compound & symmetry & case & functional & result & lab value \\
\hline
SrPb$_{2}$Zr$_{3}$O$_{9}$ & Amm2, orthorhombic & - & MACE-MPA-0 (machine-learned potential) & lowest optical phonon at the zone centre (negative if imaginary) -53.68 cm⁻¹ & - \\
Cr3Si-type Nb$_{3}$Pt & - & [110] axis strained uniaxially by -2% & DFT-PBEsol & density 11.75 g/cm³; mean distance to the nearest neighbour 2.624 Å; shortest distance from Nb to its first shell of neighbours 2.550 Å; longest distance from Nb to its first shell of neighbours 3.170 Å; mean transverse strain 0.701 % & unstrained Nb3Pt (Pm-3n): density 11.5 g/cm³ \\
RhAl2 & P4/mmm & - & DFT-PBEsol & elastic constant C13 77.74 GPa; elastic constant C33 342.6 GPa; elastic constant C44 60.52 GPa & - \\
fluorite CdF2 & Fm-3m & on the lattice of CaF2 & DFT (LDA) & computed smallest direct gap 3.207 eV & unstrained CdF2 (Fm-3m): smallest direct gap 8.4 eV \\